Computed values

SevenNet-0 (machine-learned potential) predicts that In5PAs4 (I-4) (-2% biaxial strain in the (001) plane) has a volume of 28.3 Å³/atom.

PET-OMat-S (machine-learned potential) predicts that the Co-Pd compound Co7Pd3 (P3m1, #156) has a volume of 12.4 Å³/atom.

PBEsol predicts that La2ScTiO6 (lanthanum scandium titanium oxide) (P4/mmm, #123) (remark: doubtful: it includes the strain energy of another functional's geometry) has a formation energy of -3.48 eV/atom.

PBE predicts that C2SiTa (P3m1, #156) (12% unlike-species pairs, P3m1 ordering) (remark: doubtful: it includes the strain energy of another functional's geometry) has an energy relative to the P63mc order of -136.0 meV/atom.

PET-OMat-S (machine-learned potential) gives BaAl2 (Fd-3m) a lowest optical phonon at the zone centre (negative if imaginary) of 98.79 cm⁻¹.

PBE+D3(BJ) predicts that Li2AuP (Cmcm) has a formation energy of -0.62 eV/atom.

r²SCAN gives a two-dimensional structure of ordered W0.5Mo0.5Se1.5Te0.5 a computed band gap of 1.40 eV.

revPBE predicts that NbVO4 (niobium vanadium oxide) (I41md, #109) (constrained to the TiVO4 lattice) has a density of states within about 0.4 eV of the Fermi level of 0.362 states/eV per atom, a spin polarisation near the Fermi level of 74.42 % and a largest spin moment on one atom of 1.538 μB.

r²SCAN gives a two-dimensional structure of PtSe (platinum selenide) a work function of 5.16 eV.

PET-OMAD-S (machine-learned potential) predicts that F6SiTl2 (Fm-3m, #225) ((111) biaxial strain, ε = -2%) has an energy relative to the unstrained cell of 1.240 meV/atom and a mean in-plane stress, positive in tension of -0.603 GPa.

GFN1-xTB (tight binding) gives W7Mo (C2/m) (-1.2% biaxial strain in the (001) plane) an energy relative to the unstrained cell of 7.749 meV/atom and a mean in-plane stress, positive in tension of -6.295 GPa.

PBEsol gives diamond-cubic Ge (remark: without LO-TO splitting) a highest zone-center phonon frequency of 286 cm-1. Measurements on it find a highest zone-centre phonon of 300.7 cm⁻¹ (diamond, single crystal, 298 K, Raman scattering).

PBE gives AlBN2 (Cm, #8) ((100) biaxial strain, ε = +0.8%) a computed band gap of 2.86 eV.

PBE gives ordered MgHf0.5Zr0.5O3 (I4/m, #87) a mean electron effective mass of 0.33 m_e.

PBEsol gives anti-Ruddlesden–Popper As2Ca4O a density of 3.505 g/cm³, a mean distance to the nearest neighbour of 2.547 Å, a lattice constant a of 4.500 Å, a lattice constant c of 15.26 Å and a mean distance from the As site to its 9 nearest neighbours of 3.124 Å. As measured, it has a = 4.537 Å.

PBE predicts that Ti4NiP (titanium nickel phosphide) (P4/mcc, #124) has a density of states within about 0.4 eV of the Fermi level of 1.032 states/eV per atom.

PBE predicts that Tl2Ba2CuO6 (thallium barium copper oxide) (I4/mmm, #139) ((100) biaxial strain, ε = +0.75%) (remark: doubtful) has a density of states within about 0.4 eV of the Fermi level of 0.121 states/eV per atom, a mean in-plane stress, positive in tension of 0.944 GPa and a spin polarisation near the Fermi level of -7.70 %.

TASK predicts that NaMnAs (sodium manganese arsenide) (P4/nmm, #129) has a net magnetic moment of 0.00 μB/atom.

PBE+D3 predicts that Na4SiO4 (P-1) has a computed smallest direct gap of 3.268 eV.

AM05 gives cubic perovskite BaO3Ti a computed smallest direct gap of 1.879 eV. In the lab, it shows a band gap of 3.41 eV (thermal gap from high-temperature equilibrium conductivity (above 600 C), conductivity minimum vs PO2).

GW (G₀W₀@PBE) gives GaAl2N3 (P3m1) (+3% uniaxial strain along [0001]) a computed band gap of 3.86 eV. In experiments on GaAl2N3 (alloy, P63mc), the band gap is 4.87 eV (film, optical transmittance and reflectance).

PET-OMAD-S (machine-learned potential) predicts that W2MoO9 (tungsten molybdenum oxide) (Cmmm, #65) (pressure: 5 GPa) has a volume of 14.6 Å³/atom.

PBE+D3 predicts that AsGaIn2Sb2 (Imm2, #44) has a computed band gap of 0.00 eV.

r²SCAN predicts that beta′-MoO3 ((001) biaxial strain, ε = -1%) has an energy relative to the unstrained cell of 0.990 meV/atom and a mean in-plane stress, positive in tension of -1.261 GPa.